PBEsol+D3(BJ) predicts that cubic LaOH (F-43m, no. 216) has an effective mass of electrons of 0.87 mₑ. B3LYP gives Cs4HgP2 (R-3m) a calculated band gap of 1.76 eV. LDA gives monoclinic In5GaSb3As3 (Cm, no. 8) a volume per atom of 29.6 Å³/atom. r2SCAN+D3(BJ) predicts that triclinic C6H12Bi2O8 (P-1, no. 2) has a directionally averaged hole effective mass (harmonic mean) of 2.645 mₑ. WC gives orthorhombic RuP4 (C222_1, no. 20) (remark: doubtful: it includes the strain energy of another functional's geometry) a ΔE_f of -0.49 eV per atom. r²SCAN predicts that IrPtAg2Al4 (P4mm) (+3% uniaxial strain along [100], other dimensions held) has a mean nearest-neighbour distance of 2.705 Å, a shortest bond length from Al to its first coordination sphere of 2.597 Å and a maximum first-shell Al–neighbour separation r_max of 3.130 Å. HSE12 gives tetragonal Sr2CdO3 (I4/mmm, no. 139) (remark: doubtful) a directionally averaged hole effective mass (harmonic mean) of 1.338 mₑ. LDA gives tetragonal CuSn2Zn3O6 (P4mm, no. 99) a volume per atom of 13.4 Å³/atom. PET-OMat-S (machine-learned potential) gives rhombohedral In8NAs4Sb3 (R3m, no. 160) (remark: without LO-TO splitting) a top zone-centre optical mode of 463 cm⁻¹. HSE gives cubic UPtCu4 (F-43m, no. 216) an effective mass of electrons of 4.37 mₑ. SCAN gives orthorhombic WZnAl2 (Pmm2, no. 25) a calculated band gap of 0.00 eV. PET-OMAD-S (machine-learned potential) gives rhombohedral Pt2Pb5 (R-3m, no. 166) (remark: without LO-TO splitting) a top zone-centre optical mode of 104 cm⁻¹. AM05 predicts that NbPt3 (I4/mmm) (+2.4% biaxial strain in the (001) plane) (remark: doubtful: the average over energy may be far from the value at the Fermi level itself, and can even change the other way) has an average DOS within approximately ±0.2 eV of the Fermi level of 0.499 states/eV per atom. GGA-PBEsol gives Hg2Cd3Te5 (R3m) (+1% biaxial strain in the (11-20) plane) an E_strained − E_unstrained of 1.250 meV atom⁻¹ and a mean in-plane stress (negative in compression) of 0.653 GPa. LDA gives orthorhombic Ta3Ti3WIr5 (Cmm2, no. 35) (P = 10 GPa) an average DOS within approximately ±0.4 eV of the Fermi level of 0.652 states/eV per atom. Experiment gives C10H8N2S (P-1) at ambient pressure a volume of 10.49 Å³/atom (120 K, diffraction). LDA gives C10H8N2S (P-1) (at 4.5 GPa) a volume per atom of 7.9 Å³/atom. PBE0@PBE predicts that orthorhombic Ge2N2O (Cmc2_1, no. 36) (uniaxial [010] strain of -1%) has a calculated band gap of 5.03 eV. GGA-PBEsol predicts that hexagonal VGe2 (P6_222, no. 180) (remark: doubtful: the average over energy may be far from the value at the Fermi level itself, and can even change the other way) has an average DOS within approximately ±0.2 eV of the Fermi level of 0.625 states/eV per atom. r²SCAN predicts that orthorhombic BeHgZn3Se5 (Imm2, no. 44) has a volume per atom of 22.8 Å³/atom. RS-DDH predicts that orthorhombic Mg3TeSe2 (Immm, no. 71) has a calculated lowest direct bandgap of 1.623 eV. r²SCAN predicts that tetragonal CaLiGa3 (I-4m2, no. 119) (uniaxial [100] strain of -3%) has an average DOS within approximately ±0.2 eV of the Fermi level of 0.339 states/eV per atom, an E_strained − E_unstrained of 4.584 meV atom⁻¹ and a σ_uniaxial (tensile > 0) of -2.271 GPa. In experiments on AgSbTe2 (Fm-3m), the density is 7.12 g/cm³ (X-ray density). GGA-PBEsol predicts that orthorhombic AgSbTe2 (Cmmm, no. 65) has an a of 5.975 Å, a b-axis length of 8.369 Å, a c-axis length of 4.271 Å, a mass density of 7.539 g/cm3, a mean nearest-neighbour distance of 2.934 Å and a smallest separation between any silver atom and another atom of 2.917 Å. PET-OMAD-S (machine-learned potential) gives monoclinic Ba2InTe4 (P2_1/m, no. 11) a Hill shear modulus of 11.90 GPa, a VRH Young's modulus of 30.90 GPa, a Poisson's ratio (Hill) of 0.298, a polycrystalline longitudinal sound velocity of 2.665 km s⁻¹, a polycrystalline transverse sound velocity of 1.430 km s⁻¹ and an elastic Debye temperature θ_D of 143.1 K. r²SCAN gives tetragonal LiSr2AuO4 (P4/mmm, no. 123) a ΔE_f of -2.12 eV per atom.